{"compound": "ReGaBeO6", "space_group": "P21212, no. 18", "method": "r2SCAN+rVV10", "bulk modulus [GPa]": 41}
{"compound": "manganese(II) carbodiimide", "space_group": "Fdd2, no. 43", "method": "hybrid DFT (HSE06)", "volume [Å³/atom]": 14.8}
{"compound": "CeBa2O4", "space_group": "P21/c, no. 14", "method": "DFT (r2SCAN)", "magnetic moment [μB/atom]": 0.00}
{"compound": "CrThAsO", "space_group": "P4/nmm, no. 129", "method": "DFT (r2SCAN)", "volume [Å³/atom]": 17.5}
{"compound": "cubic elpasolite CrNaK2F6", "method": "DFT (PBE)", "volume [Å³/atom]": 14.9, "measured": "volume 14.17 Å³/atom (293 K, diffraction)"}
{"compound": "lonsdaleite (C)", "space_group": "P63/mmc", "method": "r2SCAN+D3", "density [g/cm³]": 3.55, "energy above competing phases [meV/atom]": 124, "measured": "C (fcc): density 3.515 g/cm³"}
{"compound": "AuCuSc2Si2", "space_group": "P3m1, no. 156", "method": "DFT (r2SCAN)", "formation energy [eV/atom]": -0.72}
{"compound": "GaInS3", "space_group": "Cmc21, no. 36", "method": "DFT (r2SCAN)", "electronic permittivity by r2SCAN": 5.96}
{"compound": "Ag5Cl7", "space_group": "P1, no. 1", "method": "hybrid DFT (HSE06)", "calculated least direct gap [eV]": 0.74, "density [g/cm³]": 4.30}
{"compound": "Li3FeMoO5", "space_group": "P21", "method": "r2SCAN+U", "density [g/cm³]": 4.51, "energy above competing phases [meV/atom]": 26}
{"compound": "thallium cobalt trichloride", "space_group": "P63/mmc, no. 194", "method": "a test of r2SCAN+U's magnetic order (no splitting calculated)", "mean altermagnetic splitting in HSE06 [eV]": 0.000}
{"compound": "CoHfH3", "space_group": "Cmcm, no. 63", "method": "DFT (PBE)", "magnetic moment [μB/atom]": 0.00}
{"compound": "barium zinc diphosphate", "space_group": "C2, no. 5", "method": "DD-r2SCANH with spin-orbit coupling", "excess of the least direct gap over the band gap by DD-r2SCANH [eV]": 0.46}
{"compound": "Na2AuBi", "space_group": "Cmcm", "method": "r2SCAN+rVV10", "shear modulus [GPa]": 14, "Young's modulus [GPa]": 36}
{"compound": "GaFeMnSe4", "space_group": "I-4, no. 82", "method": "DFT (r2SCAN)", "density [g/cm³]": 4.77, "cohesive energy [eV/atom]": 3.62}
{"compound": "copper germanium selenide", "space_group": "P1, no. 1", "method": "DFT (PBEsol)", "density [g/cm³]": 5.73, "states at Fermi level [per eV per atom]": 0.45, "measured": "Cu2GeSe3 (tetragonal): density 5.57 g/cm³ (300 K)"}
{"compound": "Cs4TiS4", "space_group": "P-43m", "method": "DFT (PBE)", "formation energy [eV/atom]": -1.29}
{"compound": "CaSr2AsN", "space_group": "Imma, no. 74", "method": "hybrid DFT (HSE06)", "calculated least direct gap [eV]": 1.11}
{"compound": "B1 potassium fluoride", "method": "an optimally tuned hybrid", "calculated band gap [eV]": 11.56, "measured": "band gap 10.8 eV (rock salt, mostly low-temperature values)"}
{"compound": "ordered Na0.5Li0.5BeN", "space_group": "P2/c, no. 13", "method": "r2SCAN+rVV10", "density [g/cm³]": 1.65, "energy above competing phases [meV/atom]": 729, "cohesive energy [eV/atom]": 3.52, "states at Fermi level [per eV per atom]": 0.08}
{"compound": "Ni2Y2Li3Sb3", "space_group": "Imm2, no. 44", "system": "NM calculation", "method": "DFT (r2SCAN)", "density [g/cm³]": 5.80, "cohesive energy [eV/atom]": 3.74, "states at Fermi level [per eV per atom]": 0.02}
{"compound": "TaNiGa", "space_group": "Cmcm", "method": "r2SCAN+rVV10", "remark": "the magnetic order is undecided", "largest atomic moment [μB]": 0.44, "magnetisation [T]": 0.24, "size of the spin polarisation at Fermi level [%]": 28, "lead of parallel spins over the best other order [meV per magnetic atom]": 4}
{"compound": "ScAuRb2Cl6", "space_group": "Fm-3m, no. 225", "method": "r2SCAN+rVV10", "density [g/cm³]": 3.80, "energy above competing phases [meV/atom]": 111, "cohesive energy [eV/atom]": 3.71}
{"compound": "Sn2MgLu2", "space_group": "I4/mmm, no. 139", "method": "DFT (r2SCAN)", "volume [Å³/atom]": 26.0}
{"compound": "Th2AlAs", "space_group": "Cmcm", "method": "DFT (r2SCAN)", "magnetic moment [μB/atom]": 0.00}
{"compound": "RbGd3N2F4", "space_group": "P-3m1", "method": "r2SCAN+rVV10", "magnetic moment [μB/atom]": 0.00}
{"compound": "LiBa2OsO6", "space_group": "Fm-3m", "method": "DFT (PBE)", "magnetic moment [μB/atom]": 0.00}
{"compound": "MnAs2", "space_group": "C2/m, no. 12", "method": "DFT (r2SCAN)", "remark": "the magnetic order is undecided", "magnetic moment [μB/atom]": 0.00}
{"compound": "ScLiP2Se6", "space_group": "P-31c, no. 163", "method": "HSEsol", "volume [Å³/atom]": 24.1}
{"compound": "BaRb2P2O7", "space_group": "R-3m, no. 166", "method": "hybrid DFT (HSE06)", "volume [Å³/atom]": 19.4}
{"compound": "TaLu3O7", "space_group": "Pnma, no. 62", "method": "r2SCANh", "calculated least direct gap [eV]": 4.90, "density [g/cm³]": 9.75, "energy above competing phases [meV/atom]": 28}
{"compound": "InCo2CuTe4", "space_group": "I-42m, no. 121", "method": "DFT (r2SCAN)", "formation energy [eV/atom]": -0.19}